First-principles data

## CuNpTe2 (space group P21/c)
the Hubbard-I limit (on PBEsol, with multiplets scaled as the lanthanides' are) results
valence state of the f-block ion (Hubbard-I limit): 3
energy to transfer an electron from the valence band to the f shell (Hubbard-I): 3.3 eV

## AlO<sub>3</sub>Sm perovskite
the Hubbard-I limit (on PBEsol, with multiplets scaled to measurement) results
valence state of the f-block ion (Hubbard-I limit): 3
energy to transfer an electron from the valence band to the f shell (Hubbard-I): 4.2 eV